Simulation summary

At the DFT-PBE level, ordered GeS0.5Se0.5 [#166] (pressure: 2 GPa) shows a minimum optical phonon frequency ω_min at the Γ point (imaginary modes negative) of -87.93 cm^-1.

At the DFT-PBEsol level, PtNi3GeSi3 [#6] (uniaxially strained by +3% along [100]) shows a N(E) within ~0.2 eV of E_F of 0.311 states/eV per atom, an energy relative to the unstrained structure of 4.573 meV/atom and a longitudinal stress in uniaxial tension (+) or compression (−) of 3.548 GPa.

According to DFT (LDA), GaAlN2 [P3m1] (-2.25% uniaxial strain along [11-20], other dimensions held) has a minimum optical phonon frequency ω_min at the Γ point (imaginary modes negative) of 179.2 cm^-1, a direction-averaged optical dielectric constant of 4.952 and a n_avg (long-wavelength limit, mean over directions) of 2.225. In experiments on Al0.5Ga0.5N (alloy, P63mc), the electronic permittivity is 4.4 (film, in the basal plane, infrared ellipsometry).

At the DFT-PBEsol level, A15 Mo3Os (biaxial ε_∥ = +1.2%, (001) plane) shows a density of 12.95 g/cm^3, an avg. NN distance r_NN of 2.549 Å, a minimum first-shell distance around Os of 2.752 Å, a longest Os bond length in the first coordination shell of 2.795 Å and an out-of-plane strain normal to (001) of -0.808 %. As measured, unstrained Mo3Os (Pm-3n) has a density of 13.1 g/cm³ (approximate).

According to PET-OMAD-S (machine-learned potential), BaIn2 [#129] has a B_0 of 27 GPa.

At the WC level, Li2CuCl3 [#164] shows a calculated energy gap of 2.6 eV.

According to PET-OMat-S (machine-learned potential), ordered Mg0.5Zn0.5O [#6] (biaxial ε_∥ = -0.5%, (001) plane) has an atomic volume of 10 Å^3/atom.

At the DFT-PBE level, ideal beta-cristobalite SiO2 (uniaxially strained by +2.4% along [001]) (remark: doubtful) shows a reciprocal of the direction-averaged inverse hole effective mass of 1.400 m_0.

According to revPBE, a 2D sheet of MoTe2 (+6% in-plane biaxial strain) has a work function of 4.6 eV.

According to rev-vdW-DF2, GeBiSbSe4 [#160] has a density of 6.420 g/cm^3, an avg. NN distance r_NN of 2.823 Å, a length of lattice vector a of 4.064 Å, a lattice constant c of 39.02 Å and an avg. NN distance at the Ge site (3 neighbors) of 2.670 Å.

According to LAK, Ta5NbN6 [#174] (uniaxially strained by +2.4% along [11-20]) has an atomic volume of 12 Å^3/atom.

According to DFT (LDA), AuO2 [#63] has a N(E) within ~0.2 eV of E_F of 0.776 states/eV per atom.

According to DFT-PBEsol, In2GaP3 [P3m1] (on the lattice of In2GaAs3) has a G_VRH of 33.16 GPa, an aggregate Young's modulus Y (VRH) of 77.92 GPa, an elastic tensor component C11 of 87.14 GPa, an elastic tensor component C12 of 18.68 GPa, an elastic tensor component C13 of 12.67 GPa and an elastic tensor component C33 of 97.51 GPa.

At the SevenNet-0+D3(BJ) (machine-learned potential) level, AsNbO4 [#31] shows a formation enthalpy of -1.9 eV atom⁻¹.

According to DFT-PBEsol, a 2D sheet of WSe2 has an EA of 3.5 eV.

According to DFT (r2SCAN), W3Ge2Si4 [#42] (biaxial ε_∥ = -1.6%, (010) plane) has an atomic volume of 14 Å^3/atom.